DFT results

cubic PbTiO3 (Pm-3m) by DFT-LDA -> average volume per atom 11.8 Å^3/atom [observed: PbTiO3 (P4mm): volume 12.63 Å³/atom (diffraction)]
MgHgS2 (P-4m2), (001)-plane biaxial strain: -3.6% by GGA-PBE -> average volume per atom 24.3 Å^3/atom
Na2CaOF2 (P4/mmm), (001)-plane biaxial strain: -0.5% by GGA-PBEsol -> average volume per atom 16.3 Å^3/atom
Ba2LaRuO6 (R-3) by GGA-PBEsol (remark: not the ground state) -> average volume per atom 15.3 Å^3/atom [observed: Ba2LaRuO6 (P-1): volume 15.59 Å³/atom (diffraction)]
Si2GeO6 (C2) by r2SCAN meta-GGA -> average volume per atom 12.9 Å^3/atom
SnHfO4 (Cmmm) by revTPSS -> average volume per atom 12.5 Å^3/atom
KNbO3 (Pm-3m) by AM05 -> average volume per atom 12.7 Å^3/atom [observed: KNbO3 (P4mm): volume 12.98 Å³/atom (diffraction)]
NaGdO2 (I4_1/amd), (001)-plane biaxial strain: +1% by PET-OMat-S (machine-learned potential) -> average volume per atom 14.6 Å^3/atom [observed: unstrained NaGdO2 (I41/amd): volume 14.28 Å³/atom (diffraction)]
Ba3SrTa2O9 (P-3m1) by PET-MAD-S 1.6 (machine-learned potential) -> average volume per atom 15.5 Å^3/atom [observed: Ba3SrTa2O9 (P63/mmc): volume 16.34 Å³/atom (diffraction)]
TiVO4 (Pmc2_1) by GGA-PBEsol -> average volume per atom 15.9 Å^3/atom
Cr4Ru3CoPb4 (Imm2) by GGA-PBE -> average volume per atom 18.9 Å^3/atom
CuO (P4_2/mmc) by GGA-PBEsol -> average volume per atom 10.7 Å^3/atom [observed: CuO (C2/c): volume 9.85 Å³/atom (diffraction)]
Sn3GeO8 (Pmmm) by MACE-MPA-0 (machine-learned potential) -> average volume per atom 11.9 Å^3/atom
CrNbO4 (Cmcm) by GGA-PBE -> average volume per atom 12.9 Å^3/atom
Tl2Te5 (I4/m), (110)-plane biaxial strain: +1.6% by PET-OMat-S+D3(BJ) (machine-learned potential) -> average volume per atom 34.5 Å^3/atom
Pt2Cu3Al5 (P4/mmm), (001)-plane biaxial strain: +0.75% by EAM (force field) (remark: doubtful: it relaxed to a cell whose proportions differ from the given one's by over 8%) -> average volume per atom 15.1 Å^3/atom
In2Ga3PAs4 (R3m), pressurized to 4 GPa by PET-MAD-S 1.6+D3(BJ) (machine-learned potential) -> average volume per atom 22.8 Å^3/atom
wurtzite CdSe (P63mc) by r2SCAN meta-GGA -> average volume per atom 28.9 Å^3/atom [observed: volume 28.05 Å³/atom (diffraction)]
Bi4TeSe (P-3m1) by GGA-PBE -> average volume per atom 33.8 Å^3/atom
W2Mo (P-3m1), (0001)-plane biaxial strain: -1.5% by PET-MAD-S 1.6 (machine-learned potential) -> average volume per atom 15.6 Å^3/atom
YTaO4 (P-4m2), pressurized to 4 GPa by GGA-PBEsol -> average volume per atom 11.0 Å^3/atom [observed: YTaO4 (P2/c) at ambient pressure: volume 12.22 Å³/atom (diffraction)]
Ta2VO6 (P-42_1m) by GGA-PBE -> average volume per atom 11.7 Å^3/atom [observed: Ta2VO6 (P42/mnm): volume 11.05 Å³/atom (diffraction)]
CsLuS2 (P6_3/mmc), (0001)-plane biaxial strain: +3% by GGA-PBEsol -> average volume per atom 27.9 Å^3/atom
V4Co3Ni5Sn4 (P-43m) by GGA-PBE -> average volume per atom 13.7 Å^3/atom
Ru4PbSi3 (R3) by MACE-MPA-0 (machine-learned potential) -> average volume per atom 15.0 Å^3/atom
GeSi4C5 (P3m1), (0001)-plane biaxial strain: +1% by GGA-PBEsol -> average volume per atom 10.8 Å^3/atom
BiSb3Se3Te3 (R3m), pressurized to 3 GPa by DFT-LDA -> average volume per atom 27.3 Å^3/atom
SnSSe (P3m1), -1.6% biaxial strain in the (0001) plane by PBE+D3(BJ) -> average volume per atom 23.6 Å^3/atom
CoNiB2 (Pmn2_1) by PET-OMat-S (machine-learned potential) -> average volume per atom 7.9 Å^3/atom
Ag5AuIn2 (C222) by PET-OMat-S (machine-learned potential) -> average volume per atom 19.0 Å^3/atom
rock-salt CaS (Fm-3m), [001] axis strained uniaxially by +1% by PET-OMAD-S (machine-learned potential) -> average volume per atom 22.5 Å^3/atom [observed: unstrained CaS (Fm-3m): volume 23.03 Å³/atom (diffraction)]
Pb2TiZrO6 (P4/mmm) by r2SCAN meta-GGA -> average volume per atom 13.3 Å^3/atom